Simulation summary

crystal, symmetry, system, expt., theory, remark, result
InBi, P4/nmm, "(100) surface, 7.3 Å film", -, WC, -, work function 4.00 eV
SnGe2, P-3m1, "Al_Sn, site fraction 1/8", -, GGA-PBE, doubtful, DOS within ~0.4 eV of EF 0.142 states/eV per atom
Ta2AsP, -, "(11-20) film, about 10 Å thick, with Si for the outermost As", -, vdW-DF-cx, -, work function 4.19 eV
BiTeCl, P63mc, "sheet, 4 layers", "BiTeCl (P63mc): work function = 4.5 eV ((001) face, 300 K, secondary photoelectron cutoff)", PBE+D3(BJ), doubtful, work function 3.95 eV
WC-type NbN, -, "(11-20) surface plane, 14.6 Å thick film", "bulk NbN (δ, cubic, Fm-3m): band gap = 0 eV (a metal, no gap)", GGA-PBEsol, -, calculated electronic band gap 0.00 eV
CdCl2, R-3m, -, "formation enthalpy = -389 kJ/mol (C19, 298 K)", r²SCAN+D4, -, formation energy -1.42 eV/atom
Cd2SSe, P-4m2, "neutral Se vacancy, 32-atom cell, from the pure elements", -, GGA-PBEsol, doubtful: it includes the strain energy of another functional's geometry, defect formation energy 2.94 eV
L11 PtCu, -, "(10-10) surface plane, 6.3 Å thick film", -, r²SCAN, doubtful: it includes the strain energy of another functional's geometry, surface energy γ 2.00 J m-2
ScGe2SbS5, P3m1, "two-dimensional structure, 1-layer", -, r²SCAN, doubtful, ionization energy 6.49 eV
Ti4Si3Ge, Fmmm, "Ta_Ti (site 2 of 2), site fraction 1/16", -, PET-MAD-S 1.6 (machine-learned potential), -, ΔE_sub 0.77 eV
ZnS, Cm, "Al_Zn (site 2 of 5), site fraction 1/15", -, GGA-PBEsol, -, ΔE_sub 1.14 eV
Li4Al3GaO8, C2, -, -, DFT-LDA, doubtful: it includes the strain energy of another functional's geometry, formation energy -2.78 eV/atom